cubic Cs₂NaYF₆ (cesium sodium yttrium fluoride) [Fm3̄m], cell parameters taken from Cs₂NaBiF₆
functional: PBEsol
calculated band gap E_g: 6.48 eV

W2MoO9 [Cmmm], -3% biaxial strain in the (100) plane
functional: HSE06@PBE
calculated band gap E_g: 1.95 eV

monoclinic AlGaO₃ [Cm]
functional: GLLB-SC
calculated band gap E_g: 5.78 eV
lab value: AlGaO3 (alloy, R-3c): band gap 6.45 eV (film, XPS energy-loss onset)

α-gallium(III) phosphate [P3₁21], +3.6% biaxial strain in (0001), no Poisson relaxation
functional: PBE+D3
calculated band gap E_g: 4.75 eV
lab value: unstrained GaPO4 (P3121): band gap 7.1 eV

CrFeCo4Ge2 [R-3m], on the lattice of CrFeRh4Ge2
functional: PBE
calculated band gap E_g: 0.00 eV

monoclinic Ge₂Sb₂Se₂Te₃ [Cm]
functional: PBE
calculated band gap E_g: 0.00 eV

rock salt silver monochloride [Fm3̄m], +2% (001) biaxial strain
functional: PBE+D3(BJ)
calculated band gap E_g: 0.80 eV
lab value: unstrained AgCl (NaCl structure, Fm-3m): band gap 3.25 eV (indirect, at low temperature)

tetragonal Hf₂PbBaO₆ [P4/mmm], -2% (001) biaxial strain
functional: LDA
calculated band gap E_g: 3.47 eV